{"formula": "hexagonal cesium cobalt bromide (CsCoBr₃)", "sg": "P6₃/mmc, no. 194", "xc": "GGA-PBEsol", "density of states N(E) averaged over approximately E_F ± 0.2 eV [states/eV per atom]": 0.907, "spin polarization around the Fermi energy [%]": -83.92, "highest spin magnetic moment among all atomic sites [μB]": 2.371}
{"formula": "rhombohedral intermetallic MgHf₂Pt₄Zn", "sg": "R3̄m, no. 166", "xc": "optB88-vdW", "density of states N(E) averaged over approximately E_F ± 0.2 eV [states/eV per atom]": 0.506}
{"formula": "tetragonal intermetallic Nb₃RuMo₄", "sg": "P4/mmm, no. 123", "xc": "HSE", "density of states N(E) averaged over approximately E_F ± 0.2 eV [states/eV per atom]": 0.668, "Hill shear modulus [GPa]": 78.95, "Hill Young's modulus E_H [GPa]": 214.4, "elastic stiffness c11 [GPa]": 381.2, "elastic stiffness c12 [GPa]": 206.4, "elastic stiffness c13 [GPa]": 169.7}
{"formula": "cubic intermetallic RhNi₇", "sg": "Fm3̄m, no. 225", "case": "-1.6% biaxial strain in the (001) plane", "xc": "GGA-PBEsol", "density of states N(E) averaged over approximately E_F ± 0.2 eV [states/eV per atom]": 1.683, "spin polarization around the Fermi energy [%]": -60.86, "highest spin magnetic moment among all atomic sites [μB]": 0.762, "magnetocrystalline anisotropy energy (positive for an easy axis) [meV/atom]": -0.014, "magnetocrystalline anisotropy energy density (positive for an easy axis) [MJ/m³]": -0.202, "orbital magnetic moment of the most magnetic element [μB]": 0.045}
{"formula": "TiRu3CN3", "sg": "P3m1", "xc": "r²SCAN", "density of states N(E) averaged over approximately E_F ± 0.2 eV [states/eV per atom]": 0.753}
{"formula": "Sn2GePb", "sg": "I-42d", "xc": "PBEsol+D3(BJ)", "density of states N(E) averaged over approximately E_F ± 0.2 eV [states/eV per atom]": 0.119}
{"formula": "rhombohedral Hg₂Pb₂SeTe₃", "sg": "R3̄m, no. 166", "xc": "r²SCAN", "density of states N(E) averaged over approximately E_F ± 0.2 eV [states/eV per atom]": 0.206}
{"formula": "ScAgLi2", "sg": "Fm-3m", "case": "on the lattice of ScAgZn2", "xc": "WC", "density of states N(E) averaged over approximately E_F ± 0.2 eV [states/eV per atom]": 1.279, "Fermi velocity averaged over the Fermi surface [10⁵ m/s]": 2.620}
{"formula": "hexagonal intermetallic Ta₆FeBi₂", "sg": "P6̄2m, no. 189", "case": "on the lattice of Zr6FeBi2", "xc": "HSE", "density of states N(E) averaged over approximately E_F ± 0.2 eV [states/eV per atom]": 0.772}
{"formula": "Pd2Si", "sg": "P63/mmc", "case": "at 20 GPa", "xc": "GGA-PBEsol", "density of states N(E) averaged over approximately E_F ± 0.2 eV [states/eV per atom]": 0.393}
{"formula": "1T-PdSe2", "sg": "P-3m1", "xc": "GGA-PBEsol", "density of states N(E) averaged over approximately E_F ± 0.2 eV [states/eV per atom]": 0.418, "Fermi velocity averaged over the Fermi surface [10⁵ m/s]": 5.872}
{"formula": "tetragonal scandium cobalt carbide (ScCoC₂)", "sg": "P4/nmm, no. 129", "xc": "SOGGA", "density of states N(E) averaged over approximately E_F ± 0.2 eV [states/eV per atom]": 0.175}
{"formula": "Sc4Au3Cu", "sg": "P4/mmm", "case": "+0.75% biaxial strain in the (001) plane", "xc": "GGA-PBEsol", "density of states N(E) averaged over approximately E_F ± 0.2 eV [states/eV per atom]": 0.762, "mean in-plane normal stress in the tension-positive convention [GPa]": 1.116}
{"formula": "tetragonal intermetallic Ta₂NbMo₅", "sg": "I4/mmm, no. 139", "xc": "GGA-PBEsol", "density of states N(E) averaged over approximately E_F ± 0.2 eV [states/eV per atom]": 0.527, "Hill shear modulus [GPa]": 108.6, "Hill Young's modulus E_H [GPa]": 284.9, "elastic stiffness c11 [GPa]": 386.2, "elastic stiffness c12 [GPa]": 212.2, "elastic stiffness c13 [GPa]": 156.7}
{"formula": "tetragonal intermetallic TaTiCo₆", "sg": "I4mm, no. 107", "xc": "GAM", "remark": "doubtful", "density of states N(E) averaged over approximately E_F ± 0.2 eV [states/eV per atom]": 1.094, "spin polarization around the Fermi energy [%]": -75.56, "highest spin magnetic moment among all atomic sites [μB]": 1.430}
{"formula": "tetragonal iron cobalt silicide (FeCo₂Si)", "sg": "P4/mmm, no. 123", "case": "on the lattice of FeCo2Ga", "xc": "GGA-PBEsol", "density of states N(E) averaged over approximately E_F ± 0.2 eV [states/eV per atom]": 0.744, "Fermi velocity averaged over the Fermi surface [10⁵ m/s]": 2.682, "spin polarization around the Fermi energy [%]": -49.54, "highest spin magnetic moment among all atomic sites [μB]": 2.719, "magnetocrystalline anisotropy energy (positive for an easy axis) [meV/atom]": -0.044, "magnetocrystalline anisotropy energy density (positive for an easy axis) [MJ/m³]": -0.632, "measured": "unstrained FeCo2Si (L2_1 full Heusler, Fm-3m): ordered moment = 2.6 μB (for Fe, 300 K, XMCD at L2)"}